Volume: theory against experiment

tilasite (CaMg(AsO4)F): expt.: 12.11 Å³/atom (diffraction) | calculated: SevenNet-l3i5 (machine-learned potential) 12.74 Å³/atom; PBEsol 12.15 Å³/atom; r2SCAN 12.14 Å³/atom; r2SCAN+rVV10 11.98 Å³/atom; HSE06 12.27 Å³/atom
Ti5Ge3 (P63/mcm): expt.: 16.06 Å³/atom (diffraction) | calculated: LDA 15.22 Å³/atom; PBEsol 15.66 Å³/atom; PBE 16.24 Å³/atom; PET-OMat (a learned potential that was trained on PBE), at its own relaxed structure and not DFT's 16.23 Å³/atom; PBE0 15.78 Å³/atom
Na3Li3In2F12 (Ia-3d): expt.: 12.78 Å³/atom (diffraction) | calculated: r2SCAN 12.5 Å³/atom
teepleite (Na2[B(OH)4]Cl): expt.: 10.64 Å³/atom (diffraction) | calculated: r2SCAN 10.43 Å³/atom; PBEsol 10.38 Å³/atom; mBEEF 10.35 Å³/atom; HSE06 10.64 Å³/atom; SevenNet-l3i5 (machine-learned potential) 10.87 Å³/atom
K2AgNbS4 (Fddd): expt.: 27.62 Å³/atom (diffraction) | calculated: r2SCAN 27.97 Å³/atom; r2SCAN+rVV10 26.93 Å³/atom; revPBE 31.04 Å³/atom; PBE 29 Å³/atom; PET-MAD-S 1.6 (machine-learned potential) 27.87 Å³/atom
AcOBr (P4/nmm): expt.: 22.62 Å³/atom (diffraction) | calculated: HSE06 23.45 Å³/atom; PBEsol 22.5 Å³/atom; r2SCAN 23.5 Å³/atom; r2SCAN+D4 22.95 Å³/atom; LDA 21.86 Å³/atom
β-GaS (P63/mmc): expt.: 21.57 Å³/atom (diffraction) | calculated: PBE0 24.25 Å³/atom; HSE06 24.24 Å³/atom; PBE 25.35 Å³/atom; LDA 20.67 Å³/atom; r2SCAN 22.56 Å³/atom
CaCuGe2O6 (P21/c): expt.: 11.73 Å³/atom (200 K, diffraction); 11.74 Å³/atom (250 K, diffraction); 11.76 Å³/atom (298 K, diffraction) | calculated: r2SCAN 11.74 Å³/atom; r2SCAN+U 11.75 Å³/atom